When BaHf2Sn4 (space group #139) is calculated with r²SCAN, the total magnetic moment per atom is 0.0 μB/atom.
We ran r²SCAN on the (10-10) facet of Au2In3 (space group #194) and found that its surface formation energy is 0.7 J/m^2.
We ran r²SCAN on As2Rb2Ru (space group #72) and found that its density is 4.39 g/cm³, its energy relative to competing phases is 79 meV per atom, its cohesive energy (E_coh) is 3.13 eV/atom and its N(EF) is 0.37 per eV per atom.
We ran r²SCAN on the (10-1) surface of Zn2I5Cl (space group C2) and found that its surface formation energy is 0.1 J/m^2.
When CaLuB3O7 (space group Cmm2) is calculated with r²SCAN, the optical dielectric constant is 3.30, the minimum optical phonon frequency at q = 0 is 96 1/cm and the ω_max(Γ) with LO–TO splitting is 1342 1/cm.
When HfN5TaTi3 (space group #44) is calculated with r²SCAN, the total magnetic moment per atom is 0.0 μB/atom.
When the (331) facet of indium(II) sulfide (InS) (space group #225) is calculated with r²SCAN (remark: perhaps lowered by a distortion), the surface formation energy is 0.0 J/m^2.
When Al4Be16FeRh3 (space group #156) is calculated with r²SCAN (remark: the magnetic order is undecided), the total magnetic moment per atom is 0.0 μB/atom.
When CCdTa2 (space group #194) is calculated with r²SCAN, the density is 13.06 g/cm³, the energy relative to competing phases is 133 meV per atom, the cohesive energy (E_coh) is 6.54 eV/atom and the N(EF) is 0.25 per eV per atom.
When BaHRhSi (space group #129) (spin-orbit: if heavy) is calculated with r²SCAN, the ρ(300 K) for 8 nm × 8 nm wire (r2SCAN, SOC-corrected where applicable) is 95.1 micro-ohm cm.
When ZrTiNb2O6N2 (space group P-1) is calculated with r²SCAN, the K0 is 203 GPa.
When As2Si2Te2Zn (space group #113) is calculated with HSE06, the total magnetic moment per atom is 0.0 μB/atom.
When GaLiN4Zn4 (space group #5) is calculated with HSE06, the cell volume per atom is 11 A^3/atom.
When Ga2Al7As9 (space group P63cm) is calculated with r²SCAN+rVV10, the G is 45 GPa and the Young's modulus is 112 GPa.
When Cs8AuTl6In5 (space group C2/c) is calculated with r²SCAN+rVV10, the r2SCAN-BTE κl ∥ a at room temperature is 0.20 W/m·K, the b-axis lattice thermal conductivity at room temperature from the Boltzmann transport equation with r2SCAN is 0.21 W/m·K, the κL,c(300 K) from DFT (r2SCAN) + phonon BTE is 0.21 W/m·K, the mean free path above which phonons carry half of the heat at room temperature (Boltzmann transport, r²SCAN) is 20.8 nm, the r2SCAN-BTE orientationally averaged lattice thermal conductivity at room temperature in the isotopically pure limit is 0.21 W/m·K and the 4-phonon to total scattering rate ratio for heat-carrying modes (phonon BTE, r2SCAN, 300 K) is 11.5 %.
We ran r²SCAN on the (01-11) facet of tellurium(IV) oxide (TeO2) (space group #154) and found that its surface formation energy is 0.5 J/m^2.
In the lab, Bi2MoO6 (Pca21) shows a volume of 13.64 Å³/atom (diffraction). We ran r²SCAN+U on koechlinite (Bi2MoO6) and found that its cell volume per atom is 14 A^3/atom.
We ran r²SCAN on BeSe4Zn3 (space group #215) and found that its G is 35 GPa and its Young's modulus is 89 GPa.
We ran r²SCAN on Cu2PRbSe4 (space group #152) and found that its density is 4.82 g/cm³, its energy relative to competing phases is 71 meV per atom and its cohesive energy (E_coh) is 3.20 eV/atom.
When CGa2Mo2 (space group #194) is calculated with isotropic Eliashberg theory in r²SCAN, the superconducting transition temperature from isotropic Eliashberg theory is 0.0 K.
When InPSSi (space group #31) is calculated with TASK, the computed TASK lowest direct band gap minus fundamental band gap is 0.38 eV.
We ran anisotropic Eliashberg theory in r²SCAN on W2Tc5Ge2 (space group I4mm) and found that its Tc (anisotropic Eliashberg, r2SCAN) is 4.4 K.
We ran r²SCAN+rVV10 on Bi3LiTe2 (space group #166) (remark: only rough, in a semimetal) and found that its ratio of the second-largest to the largest principal plasma energy is 1.
We ran Boltzmann equation in PET-MAD, on a structure that the potential relaxed and DFT didn't on Cu3ScSe3 (space group #162) (temperature: 300) and found that its average lattice thermal conductivity at room temperature from the Boltzmann transport equation with a machine-learned potential is 1.30 W/m·K, its phonon thermal conductivity in the direction of highest conductivity at room temperature from Boltzmann transport calculations with an ML potential is 1.60 W/m·K, its smallest principal value of the MLIP-based BTE lattice thermal conductivity tensor at room temperature is 1.16 W/m·K, its ratio of κL along the most conductive direction to that along the least conductive at room temperature (Boltzmann transport, ML interatomic potential) is 1.38, its Tr(κL)/3 of the isotope-pure crystal at room temperature from the phonon Boltzmann equation with an ML interatomic potential is 1.31 W/m·K and its mean frequency-normalised phonon linewidth at room temperature from MLIP-based Boltzmann transport is 7.11 %.
We ran HSE06 on BeGaHfIr (space group #216) and found that its cell volume per atom is 15 A^3/atom.
We ran r²SCANh on Al5C6Mg3Y (space group #8) and found that its total magnetic moment per atom is 0.0 μB/atom.
We ran r²SCAN on O7Pd3Zn (space group #62) and found that its total magnetic moment per atom is 0.0 μB/atom.
We ran optB86b-vdW on IrPt2Se4 (space group #166) and found that its cell volume per atom is 20 A^3/atom.
When CrH2O4V (space group #31) is calculated with r²SCAN+rVV10, the cell volume per atom is 8 A^3/atom.
We ran Boltzmann equation in PET-MAD, on a structure that the potential relaxed and DFT didn't on CaCo4Hf4PtSb6Ti (space group #156) (temperature: 300) and found that its average lattice thermal conductivity at room temperature from the Boltzmann transport equation with a machine-learned potential is 5.22 W/m·K, its phonon thermal conductivity in the direction of highest conductivity at room temperature from Boltzmann transport calculations with an ML potential is 6.63 W/m·K, its smallest principal value of the MLIP-based BTE lattice thermal conductivity tensor at room temperature is 2.40 W/m·K, its ratio of κL along the most conductive direction to that along the least conductive at room temperature (Boltzmann transport, ML interatomic potential) is 2.77, its Tr(κL)/3 of the isotope-pure crystal at room temperature from the phonon Boltzmann equation with an ML interatomic potential is 5.25 W/m·K and its mean frequency-normalised phonon linewidth at room temperature from MLIP-based Boltzmann transport is 0.67 %.
When CaNd5P2S4 (space group #12) is calculated with r²SCAN, the cell volume per atom is 24 A^3/atom.
We ran r²SCAN on NaO3Ru (space group #62) and found that its K0 is 160 GPa.